Simulation summary

Crystal  Symmetry  Case  lab value  Functional  Remark  Result
In7P5As2  C2, monoclinic  C2 ordering, 52% unlike pairs  -  r2SCAN meta-GGA  -  cell volume per atom 26 Å³ per atom
La2Pt3Pd3  P-4m2  +2% biaxial strain in the (100) plane  -  AM05  doubtful  near-Fermi-level density of states (DOS, window half-width ≈ 0.2 eV) 0.474 states/eV per atom
TaWS2Te2  -  sheet  -  DFT (PBEsol)  -  near-Fermi-level density of states (DOS, window half-width ≈ 0.2 eV) 0.717 states/eV per atom
antiperovskite Ca3PbO  Pm-3m, cubic  pressurized to 3 GPa  -  DFT (PBE)  -  frequency of the lowest Γ-point optical mode (negative values denote imaginary frequencies) 102.1 cm⁻¹
Al5Ga3Te4Se4  -  sheet  -  HSE06@PBE  -  theoretical band gap 1.9 eV
ordered LiTa0.5Nb0.5O3  R-3, rhombohedral  -  -  DFT (PBE)  -  lattice constant a 5.210 Å; length of lattice vector c 13.85 Å; mass density 5.870 g/cm^3; nearest-neighbor distance averaged over all atoms 1.998 Å; shortest bond length from O to its first coordination sphere 1.995 Å; largest O–ligand distance in the first coordination shell 2.009 Å
HfZrGe2O8  P-4m2  -  -  DFT (PBEsol)  -  CBM effective mass 0.55 m₀
KYHf2O6  Amm2, orthorhombic  -  -  revPBE  -  formation energy from the elements -3.1 eV atom⁻¹
In4Al4P4Sb3As  R3m  +1% biaxial strain in the (0001) plane  -  DFT (PBE)  -  lattice constant a 8.621 Å; length of lattice vector c 20.69 Å; mass density 4.232 g/cm^3; nearest-neighbor distance averaged over all atoms 2.501 Å; shortest bond length from Sb to its first coordination sphere 2.652 Å; largest Sb–ligand distance in the first coordination shell 2.830 Å
1T-HfS2  P-3m1  +1.6% biaxial strain in the (0001) plane  unstrained HfS2 (CdI2 type, P-3m1): static permittivity 20.5 (in the basal plane, 298 K, infrared reflectance)  PBE+D3(BJ)  -  static relative permittivity 30
Heusler Ni2MnSn  -  -  a = 6.05 Å (L2_1 Heusler)  DFT (PBEsol)  -  lattice constant a 5.962 Å; mass density 9.123 g/cm^3; nearest-neighbor distance averaged over all atoms 2.581 Å
MnPC  Pmm2, orthorhombic  at the lattice parameters of RePC  -  DFT (PBE)  -  near-Fermi-level density of states (DOS, window half-width ≈ 0.2 eV) 0.393 states/eV per atom; spin polarization around the Fermi energy -43.48 %; maximum spin magnetic moment on a single atom 3.173 μB
Ga2Al2N3Sb  Pm  -0.75% biaxial strain in the (001) plane  -  DFT (PBEsol)  -  near-Fermi-level density of states (DOS, window half-width ≈ 0.2 eV) 0.100 states/eV per atom; energy difference ΔE with respect to the unstrained lattice 1.300 meV per atom; average in-plane normal stress (+ tensile, − compressive) -1.919 GPa
α-Fe  -  -  Debye temperature 464 K (α, calorimetric, low-temperature limit)  r2SCAN meta-GGA  -  θ_D from elastic constants 421.4 K
Mg2HfSiO6  R3, rhombohedral  -  -  r2SCAN meta-GGA  -  theoretical band gap 5.5 eV
cubic perovskite PbSnO3  Pm-3m  -  PbSnO3 (Fd-3m): band gap 2.8 eV (powder, UV-vis diffuse reflectance)  optB88-vdW  -  theoretical band gap 0.7 eV
RhCo  P-6m2, hexagonal  (0001) biaxial strain, ε = +2%  -  MS2  -  near-Fermi-level density of states (DOS, window half-width ≈ 0.2 eV) 0.939 states/eV per atom; Fermi-surface average of v_F 3.807 10⁵ m/s; spin polarization around the Fermi energy -43.39 %; maximum spin magnetic moment on a single atom 2.130 μB
Cd3MnTe4  Pmm2, orthorhombic  -  -  r2SCAN meta-GGA  -  hole effective mass (harmonic mean over directions) 0.297 m₀; maximum spin magnetic moment on a single atom 4.394 μB
TiIn  P4/mmm, tetragonal  -  -  DFT (PBEsol)  -  cell volume per atom 18 Å³ per atom
ordered PbZr0.5Ti0.5O3  Pmm2, orthorhombic  -  -  SevenNet-0 (machine-learned potential)  without LO-TO splitting  maximum zone-center phonon frequency (no LO-TO splitting) 714 cm⁻¹
CsNaSe  F-43m, cubic  -  -  SCAN  without LO-TO splitting  maximum zone-center phonon frequency (no LO-TO splitting) 113 cm⁻¹
WO2Cl2  Pmc21  -2% uniaxial strain along [100]  -  r²SCAN+rVV10  doubtful  hole effective mass (harmonic mean over directions) 1.644 m₀
Ga2AlPAs2  Cm, monoclinic  (001) biaxial strain, ε = +1%  -  DFT (PBE)  -  CBM effective mass 0.09 m₀
CaLaTi2O6  Fm-3m, cubic  pressurized to 6 GPa  -  DFT (PBE)  -  lattice constant a 7.769 Å; mass density 5.250 g/cm^3; nearest-neighbor distance averaged over all atoms 2.103 Å; shortest bond length from O to its first coordination sphere 1.942 Å; largest O–ligand distance in the first coordination shell 1.942 Å; relative volume change -3.060 %